DFT results

Calculations on orthorhombic CuGeO3 (+3% shear deformation between [001] and [100]) with rev-vdW-DF2 yield a net magnetic moment μ of 0.19 μB/atom.
Calculations on monoclinic La2FeAlO6 [C2/m] (+3% biaxial (001) strain at constant perpendicular cell length) with optB88-vdW yield a net magnetic moment μ of 0.50 μB/atom.
Calculations on rhombohedral MnFe3Si4 [R3] ((0001) biaxial strain, ε = -0.8%) with r2SCAN yield a net magnetic moment μ of 0.64 μB/atom.
With HSE06, we obtain for L10 NiFe [P4/mmm] (+3.38% shear strain between [001] and [100]) a net magnetic moment μ of 1.80 μB/atom. When unstrained Fe0.5Ni0.5 (alloy, Fm-3m) is measured, the saturation moment per atom is 1.65 μB (magnetisation).
With OFR2, we obtain for monoclinic Cu2SnO4 [C2/m] a net magnetic moment μ of 0.29 μB/atom.
With HSE06, we obtain for BaMnSb2O8 [C2/m] (spins parallel) a net magnetic moment μ of 0.25 μB/atom.
With r2SCAN, we obtain for triclinic FeCo3Pd [P-1] (under uniaxial strain of +0.5% in the [010] direction) a net magnetic moment μ of 1.73 μB/atom.
Calculations on paramontroseite VO2 [Pnma] (-2.4% biaxial (010) strain at constant perpendicular cell length) with r2SCAN yield a net magnetic moment μ of 0.33 μB/atom.
With PBEsol, we obtain for tetragonal TaMn2Ga [P4/mmm] ((001) biaxial strain, ε = +2.4%) a net magnetic moment μ of 0.49 μB/atom.
Calculations on monoclinic Co6Ru [C2/m] with PBEsol yield a net magnetic moment μ of 1.23 μB/atom.
With HSE12s, we obtain for tetragonal HfFePd6 [P4/mmm] ((001) biaxial strain, ε = -1.6%) a net magnetic moment μ of 0.57 μB/atom.
Calculations on cubic CaCo7O12 [Im-3] with HSE06 (remark: not the ground state) yield a net magnetic moment μ of 0.35 μB/atom.